Computed values

With HSE06, we obtain for the (110) face of MgScRhPt intermetallic (space group No. 216) (4.5 Å film) a theoretical VBM–CBM gap of 0.00 eV.
Calculations on a neutral Si vacancy (10-fold site) in HfTi3C2Si2 (space group Pm) (32-atom cell, from the pure elements) with HSE06 (remark: doubtful: it includes the strain energy of another functional's geometry) yield a formation energy E_f of 1.02 eV.
Calculations on a (010)-cut slab of Ge9C (about 8 Å thick) with MS-PBEl yield a theoretical VBM–CBM gap of 0.17 eV.
With r2SCAN, we obtain for the (010) face of CuAlSeTe (space group No. 9) (16.3 Å film) a conduction band minimum below the vacuum level of 4.11 eV.
Calculations on La2FeAlO6 (lanthanum iron aluminum oxide) (space group No. 87) with r²SCAN+rVV10 (remark: not the ground state) yield a largest atomic spin magnetic moment of 4.034 μ_B.
With HSE06, we obtain for BiNbO4 (space group P-1) a theoretical largest energy gap near the Fermi level of 3.967 eV and a theoretical electronic gap between occupied and empty levels of 3.967 eV. In experiments on it, the optical gap is 3.36 eV (at an unstated temperature, by diffuse reflectance, on a polycrystal).
With r²SCAN+rVV10, we obtain for a neutral vacant nickel site in WNi2 intermetallic (space group No. 71) (27-atom cell) a near-Fermi-level density of states (DOS, window half-width ≈ 0.4 eV) of 0.597 states/eV per atom.
With r2SCAN, we obtain for the (110) surface of MnSn4Te5 (space group I4) (6.9 Å film) (remark: not the ground state) an avg. NN distance rNN of 2.851 Å, a slab thickness between the outermost nuclei of 5.045 Å and a minimum nearest-neighbour distance of 2.749 Å.
Calculations on ScBiSe3 (scandium bismuth selenide) (space group No. 11) with SevenNet-l3i5 (machine-learned potential) yield a Voigt–Reuss–Hill shear modulus of 13.48 GPa, a VRH Young's modulus of 35.26 GPa, a VRH Poisson's ratio of 0.308, a longitudinal wave speed cL in a polycrystal of 2.943 km/s, an aggregate shear-wave velocity VS of 1.550 km/s and a θD from the mean sound velocity of 167.8 K.
With PBEsol, we obtain for Heusler Ni2MnSn a net spin moment of 0.98 μB per atom. As measured, it has a saturation moment per atom of 1.05 μB (L21, spontaneous magnetisation at 4.2 or 5 K).
With PBEsol, we obtain for a substitutional palladium impurity at the niobium site in A15 Nb3Ir (1 in 24) a near-Fermi-level density of states (DOS, window half-width ≈ 0.4 eV) of 0.775 states/eV per atom.
With rev-vdW-DF2, we obtain for Ta2Mo3S10 (space group Cm) a near-Fermi-level density of states (DOS, window half-width ≈ 0.4 eV) of 0.356 states/eV per atom.
With r2SCAN, we obtain for the neutral hydrogen interstitial in Sc6PtCu5 intermetallic (space group No. 65) (36-atom cell) a near-Fermi-level density of states (DOS, window half-width ≈ 0.4 eV) of 0.638 states/eV per atom.
With LDA, we obtain for a neutral tellurium-on-antimony antisite in La6Sb2AsTe3 (space group No. 2) (36-atom cell, from the pure elements) (remark: doubtful: it includes the strain energy of another functional's geometry) a formation energy E_f of -0.57 eV.
Calculations on a neutral vacant oxygen site (next to 1 Cd, 1 Mg and 2 Sn) in MgCdSn4O6 (magnesium cadmium tin oxide) (space group No. 8) (36-atom cell) with r²SCAN+D3(BJ) yield an average nearest-neighbor outward relaxation at the defect site of -0.015 Å and a max. displacement of host atoms of 0.446 Å.
With HSE06, we obtain for the (11-20) face of SrPb2Te3 (strontium lead telluride) (space group No. 164) (4.6 Å film) an avg. NN distance rNN of 3.031 Å, a slab thickness between the outermost nuclei of 2.380 Å and a minimum nearest-neighbour distance of 2.987 Å.
With PBEsol, we obtain for Y2CoNi3Ge4 (yttrium cobalt nickel germanide) (space group No. 115) a net spin moment of 0.08 μB per atom.
With PBEsol+SOC, we obtain for the (100) face of Fe2Pd8Ag intermetallic (space group No. 12) (6.6 Å film) a theoretical VBM–CBM gap of 0.00 eV.
Calculations on the (010) face of V5Cu intermetallic (space group No. 65) (18.0 Å film) with LDA (remark: doubtful: it includes the strain energy of another functional's geometry) yield a surface energy σ of 3.30 J/m2.
Calculations on a neutral B vacancy in YB (space group Cmcm) (36-atom cell, B-rich) with PET-MAD-S 1.6 (machine-learned potential) yield a formation energy E_f of 2.42 eV.
With r²SCAN+rVV10+SOC, we obtain for a neutral Cd interstitial in CdZn3S2Se2 (space group P-4m2) (32-atom cell, from the pure elements) (remark: doubtful: it includes the strain energy of another functional's geometry) a formation energy E_f of 3.31 eV.
With HSE06, we obtain for neutral interstitial strontium in Sr2NiH5 (strontium nickel hydride) (space group No. 107) (32-atom cell) (remark: doubtful: the cells may be in different spin or electronic states, so their differences needn't come from the stated change) a near-Fermi-level density of states (DOS, window half-width ≈ 0.4 eV) of 0.162 states/eV per atom.
Calculations on Ru2Co3NiAl6 intermetallic (space group No. 47) with MS-PBEl yield a near-Fermi-level density of states (DOS, window half-width ≈ 0.4 eV) of 0.362 states/eV per atom.
With PBEsol, we obtain for Ag substituting for Ir (site 2 of 2) in WFeIr6 (space group P4/mmm) (1 in 24) a near-Fermi-level density of states (DOS, window half-width ≈ 0.4 eV) of 0.703 states/eV per atom, a net μ_spin per cell of 0.000 μ_B and a largest atomic spin magnetic moment of 2.987 μ_B.